Calculated properties

1. Fe$_{5}$TiO$_{8}$ (space group No. 166): PBE (remark: not the ground state) atomic volume 11.1 Å³/atom
2. NbMoCo$_{6}$ (space group No. 187): PBE atomic volume 11.7 Å³/atom
3. rock salt niobium nitride: r2SCAN atomic volume 11.0 Å³/atom [measured: volume 10.57 Å³/atom (diffraction)]
4. Pt$_{2}$NiCu$_{3}$ (space group No. 164), biaxially strained by -2% in the (0001) plane: PBE atomic volume 13.0 Å³/atom